{"compound": "K₃WN₃(1 1 0) slab", "space_group": "Cmcm", "method": "r2SCAN", "surface energy [J/m2]": 0.68}
{"compound": "MgRh2PdBi2", "space_group": "Cmmm", "method": "r2SCAN", "net moment [μB/atom]": 0.00}
{"compound": "Sr₂Y₄Bi₃O₄Te", "space_group": "P4/mmm", "method": "r2SCAN", "shear modulus [GPa]": 29, "Young's modulus [GPa]": 76}
{"compound": "TlCu3O2", "space_group": "I4/mmm", "method": "HSE06", "lattice thermal conductivity along a at 300 K by the Boltzmann equation in HSE06 [W/(m K)]": 0.58, "lattice thermal conductivity along b at 300 K by the Boltzmann equation in HSE06 [W/(m K)]": 0.58, "lattice thermal conductivity along c at 300 K by the Boltzmann equation in HSE06 [W/(m K)]": 0.32, "free path beyond which half of the heat is carried at 300 K by the Boltzmann equation in HSE06 [nm]": 4.0, "mean lattice thermal conductivity with one isotope of each element at 300 K by the Boltzmann equation in HSE06 [W/(m K)]": 0.50, "share of the heat-carrying phonons' scattering that is by four-phonon collisions at 300 K by the Boltzmann equation in HSE06 [%]": 23.0}
{"compound": "Cs₂CdTiMo₄O₁₆", "space_group": "P1̄", "method": "r2SCAN", "shear modulus [GPa]": 13, "Young's modulus [GPa]": 28}
{"compound": "Li₁₄Mg₄Cd₂ZnSi₇Te₂₈", "space_group": "I4̄", "method": "r2SCAN", "shear modulus [GPa]": 12, "Young's modulus [GPa]": 31}
{"compound": "FePdP", "space_group": "P6̄2m", "system": "transition: Néel", "method": "r2SCAN disordered spins", "mean-field Néel temperature from disordered spins [K]": 694}
{"compound": "ZrTaB₄", "space_group": "Immm", "method": "r2SCAN", "bulk modulus [GPa]": 279}
{"compound": "KNiGa₄As₂", "space_group": "R3̄m", "method": "PBEsol", "bulk modulus [GPa]": 55}
{"compound": "MoSBr", "space_group": "F4̄3m", "system": "temperature: 900, bands: hse06, carriers: electrons, doping: 19", "method": "AMSET without the carriers' screening of phonons (r2SCAN's bands fitted to HSE06's, with spin-orbit coupling)", "Seebeck coefficient with 10¹⁹ electrons per cm³ at 900 K by AMSET [μV/K]": -485, "peak power factor with electrons at 900 K by AMSET [μW/(cm K²)]": 19.2, "peak power factor with electrons at 900 K by AMSET along the best axis [μW/(cm K²)]": 19.2, "ratio of the best axis's peak power factor with electrons at 900 K by AMSET to the worst axis's at that doping": 1.0, "peak figure of merit with electrons at 900 K for an assumed lattice": 1.21}
{"compound": "BaBi", "space_group": "P6̄2m", "method": "HSE06", "calculated least direct gap [eV]": 0.88}
{"compound": "CuGaTeSe", "space_group": "Cc", "system": "temperature: 300", "method": "r2SCAN+rVV10", "lattice thermal conductivity in its best direction at 300 K by the Boltzmann equation in r2SCAN [W/(m K)]": 9.51, "mean lattice thermal conductivity with one isotope of each element at 300 K by the Boltzmann equation in r2SCAN [W/(m K)]": 9.12, "share of the heat-carrying phonons' scattering that is by four-phonon collisions at 300 K by the Boltzmann equation in r2SCAN [%]": 12.9, "free path beyond which half of the heat is carried at 300 K by the Boltzmann equation in r2SCAN [nm]": 142.7, "lattice thermal conductivity along a at 300 K by the Boltzmann equation in r2SCAN [W/(m K)]": 9.09, "lattice thermal conductivity along b at 300 K by the Boltzmann equation in r2SCAN [W/(m K)]": 8.39}
{"compound": "GaAlN₂", "space_group": "Pmc2₁", "system": "carriers: holes", "method": "full matrix elements in PBEsol, on HSE06's bands", "hole mobility from full matrix elements [cm²/(V s)]": 40}
{"compound": "CsVW₂S₆", "space_group": "P6̄2m", "method": "r2SCAN+rVV10", "energy of formation [eV/atom]": -1.13}
{"compound": "LiYVWO₆", "space_group": "P2₁", "method": "r2SCAN+U", "volume [Å³/atom]": 11.3}
{"compound": "Ti₃W₂ReSi₁₂", "space_group": "C222", "method": "r2SCAN", "energy of formation [eV/atom]": -0.42}
{"compound": "Fe₈OsAl₆Si₉", "space_group": "P1̄", "method": "HSE06", "calculated least direct gap [eV]": 1.03}
{"compound": "Pt2Al3O6H", "space_group": "P-3m1", "method": "r2SCAN+D4", "density [g/cm³]": 8.38, "energy above competing phases [meV/atom]": 14, "states at Fermi level [per eV per atom]": 0.08}
{"compound": "CaAl3(NO2)F12", "space_group": "C2/m", "method": "r2SCAN+rVV10", "density [g/cm³]": 2.50, "energy above competing phases [meV/atom]": 23, "cohesive energy [eV/atom]": 5.05}
{"compound": "molybdic anhydride (MoO₃)", "space_group": "P2₁", "method": "HSE06", "calculated band gap [eV]": 2.81, "measured": "MoO3 (orthorhombic alpha-MoO3, Pnma): band gap = 3.2 eV"}
{"compound": "Ba₈Al₁₆O₃₁", "space_group": "C2", "method": "r2SCAN", "energy of formation [eV/atom]": -3.27}
{"compound": "LiTi₄N₅", "space_group": "I4/m", "system": "spin-orbit: if heavy", "method": "r2SCAN with the coupling to phonons", "Sommerfeld coefficient γ in r2SCAN, with any correction for spin-orbit coupling [mJ/(mol K²)]": 9.83}
{"compound": "MgHf₂ZrN₄", "space_group": "P4/mmm", "method": "r2SCAN", "bulk modulus [GPa]": 255}
{"compound": "ZnBPO", "space_group": "R3m", "method": "r2SCAN", "density [g/cm³]": 4.27, "energy above competing phases [meV/atom]": 213, "cohesive energy [eV/atom]": 4.51}